Simulation summary

[DFT (r2SCAN)] FeOF in Pmn2_1, -2.4% biaxial strain in the (001) plane: largest local magnetic moment (spin contribution) = 3.969 μ_B, average in-plane stress (tensile positive) = -4.592 GPa; vs observed: unstrained FeOF (tetragonal, P42/mnm): ordered moment = 4.8 μB (for Fe, neutron diffraction)
[DFT (PBE)] ScMn6Ge6 in P6/mmm: cell volume per atom = 14.2 Å³/atom; vs observed: volume = 14.33 Å³/atom (diffraction)
[MACE-MPA-0 (machine-learned potential)] BaSrBi4O12 in P2/m: bulk elastic modulus = 62 GPa
[PET-OMat-S+D3(BJ) (machine-learned potential)] WMoS4 in R3m, +2.25% biaxial strain in the (0001) plane: total energy per atom referenced to zero strain = 14.02 meV per atom, average in-plane stress (tensile positive) = 5.618 GPa
[DFT (LDA)] MnRhCd2 in Fm-3m, at 3 GPa: net magnetic moment μ = 0.89 μ_B/atom
[DFT (PBEsol)] La3Sc in Imm2: cell volume per atom = 31.6 Å³/atom
[MACE-MPA-0 (machine-learned potential)] LaAgSTe in P2_1/c, -1.6% biaxial strain in the (010) plane: cell volume per atom = 25.3 Å³/atom
[CHGNet 0.3.0 (machine-learned potential)] PbFe2TiO6 in R3: bulk elastic modulus = 135 GPa